Simulation summary

We ran r2SCAN on Ag2CuIn3Sn2 in Pm and found that its volume is 22.3 Å³ per atom.

When rock-salt TaC in Fm-3m (-1.5% uniaxial strain along [001]) is calculated with PET-MAD-S 1.6 (machine-learned potential), the volume is 11.0 Å³ per atom. Experiment gives unstrained TaC (Fm-3m) a volume of 11.04 Å³/atom (diffraction).